Simulation summary

Q: What does PET-OMAD-S (machine-learned potential) give for LuInAl₂As₄ (space group P4/mmm)?
A: The V/N is 20.6 Å3/atom.

Task: estimate the PBE+D3(BJ) result for Sn₄S₃Se₃Te₂ (space group P3m1).
Answer: V/N 24.6 Å3/atom

Q: What does GGA-PBEsol give for LaSbFe2O6 (space group R32)?
A: The ΔEf is -1.83 eV atom⁻¹.

Q: What does GGA-PBE give for pyrite-type platinum diantimonide (under biaxial strain of +1% in the (001) plane)?
A: The V/N is 23.7 Å3/atom.
In experiments on unstrained PtSb2 (Pa-3), the volume is 22.28 Å³/atom (diffraction).